[GGA-PBEsol] β-LiSn: volume = 20.5 Å³ per atom [measured: LiSn (P2/m): volume = 20.53 Å³/atom (diffraction)]
[HSE] As2Ga5NP2 (space group Imm2): theoretical widest gap near the Fermi level = 0.614 eV, theoretical gap between filled and empty levels = 0.614 eV
[r²SCAN] AuPd2Te6(10-10) surface (space group P-31m), film 12.3 angstroms in thickness: mean distance to the nearest neighbour = 2.647 Å, distance between the film's outermost nuclei = 10.22 Å, shortest distance between two atoms = 2.608 Å
[r2SCAN+rVV10] Hf2PtS6 (space group P-3m1), P(S) (site 3 of 3), substitution level 1/24: substitution energy = 2.96 eV
[r²SCAN] CoPt4Ni2Cu (space group P4mm), Pd substituting for Ni (site 2 of 2), 5.56% Pd: density of states within about 0.4 eV of the Fermi level = 0.894 states/eV per atom, spin polarisation near the Fermi level = -50.58 %, net spin moment of the cell = 45.69 μB, largest spin moment on one atom = 2.173 μB
[GGA-PBEsol] O11PbTa2V2 (space group R-3m): volume = 15.0 Å³ per atom
[RPA@r2SCAN] BaO6SeSrZn (space group F-43m) (remark: doubtful: the cell and its end members may not have kept one structure): energy of mixing from Ba2ZnSeO6 and Sr2ZnSeO6 in the Fm-3m structure = 9.346 meV/atom
[LDA] Hf3Co2Zn3 (space group P31m), Fe substituting for Co, 1 in 6 (remark: doubtful: it includes the strain energy of another functional's geometry): substitution energy = 0.35 eV
[HSE] VMoSi, (10-10) film, about 12 Å thick (on the ordered crystal's own axes), with Nb for the outermost V: theoretical band gap = 0.00 eV
[MACE-MPA-0 (machine-learned potential)] Ge3LaNi (space group I4mm), Si(Ge) (5-fold site), substitution level 1/15: substitution energy = -0.06 eV
[GGA-PBEsol] zinc(II) selenide(11-20) surface (space group R3m), film 4.0 angstroms in thickness: theoretical smallest direct gap = 2.594 eV [measured: bulk ZnSe (zincblende, F-43m): band gap = 2.67 eV]
[LDA] ordered In0.625Ga0.375Te0.5Se0.5 (space group Cm), ultrathin sheet, 1-layer: theoretical band gap = 0.87 eV
[LDA] Janus SSeSn (space group P3m1), ultrathin sheet, 5-layer: hole mass (harmonic mean over directions) = 0.710 m_e
[r²SCAN] IrO6PoRb (space group P312), Li(i)^0, 27-atom supercell: net spin moment of the cell = 5 μB, largest spin moment on one atom = 0.847 μB
[MACE-MPA-0 (machine-learned potential)] SrAl2TiO6 (space group C2/c): formation energy = -3.18 eV per atom
[HISS+SOC] Al2CuIr (space group Cmme), Al(Cu)^0, 32-atom supercell: density of states within about 0.4 eV of the Fermi level = 0.160 states/eV per atom
[r²SCAN] ZrTaCo4 (space group F-43m), neutral Zr vacancy, 24-atom cell: mean outward shift of the defect site's first shell of neighbours = -0.103 Å, largest shift of a host atom = 0.391 Å
[r²SCAN] YMn2Ga4 (space group I4/mmm): formation energy = -0.39 eV per atom
[r²SCAN] CaGaIrSn(110) surface (space group Cmc21), film 11.8 angstroms in thickness: theoretical band gap = 0.00 eV
[EAM (force field)] Ta2TiW8 (space group C2/m) (remark: without LO-TO splitting): highest zone-center phonon frequency = 283 cm⁻¹
[r2SCAN+rVV10] ordered SrZnGe0.5Sn0.5(11-20) surface (space group P-6m2), film 6.7 angstroms in thickness: density of states within about 0.2 eV of the Fermi level = 0.473 states/eV per atom
[optB88-vdW] AuCu7Sn8 (space group P-3m1), V(Cu)^0 (site 2 of 4), 48-atom supercell: density of states within about 0.4 eV of the Fermi level = 0.351 states/eV per atom
[BEEF-vdW] Cu8Pt (space group I4/mmm), N(i)^0, 27-atom supercell: density of states within about 0.4 eV of the Fermi level = 0.317 states/eV per atom
[Stillinger-Weber (force field)] Hg2Zn8S2Te7Se (space group C2): transverse speed of sound in a polycrystal = 1.944 km/s, elastic Debye temperature = 216.7 K
[r²SCAN] RuAgCuO4 (space group Imma), neutral Ag vacancy, 28-atom cell, from the pure elements: formation energy = 1.14 eV
[HSE] Sn2BiSbSe5 (space group Cm), neutral Sn-on-Sb antisite, 36-atom cell, from the pure elements (remark: doubtful: it includes the strain energy of another functional's geometry): formation energy = -0.40 eV
[HSE12s] AgAl3Ni (space group R3m): density of states within about 0.2 eV of the Fermi level = 0.331 states/eV per atom
[HSE] Al2Ga3InP6 (space group C2): shortest distance between two atoms = 2.364 Å
[GGA-PBEsol] Nb2Si2W (space group P4/mbm): elastic constant C33 = 311.7 GPa, elastic constant C44 = 157.2 GPa, Poisson's ratio (Hill average) = 0.257, longitudinal speed of sound in a polycrystal = 6.555 km/s, transverse speed of sound in a polycrystal = 3.750 km/s, elastic Debye temperature = 502.3 K
[HSE] Al2Ba3Sn2(100) surface (space group Immm), film 11.4 angstroms in thickness: density of states within about 0.2 eV of the Fermi level = 0.637 states/eV per atom
[GW (G0W0 from HSE06)] CaCo2P2 (space group P3221), As(P), dopant: As, 5.56%: theoretical widest gap near the Fermi level = 0.957 eV, theoretical gap between filled and empty levels = 0.957 eV
[GGA-PBEsol] Au4YZn3 (space group R-3m) (remark: without LO-TO splitting): highest zone-center phonon frequency = 184 cm⁻¹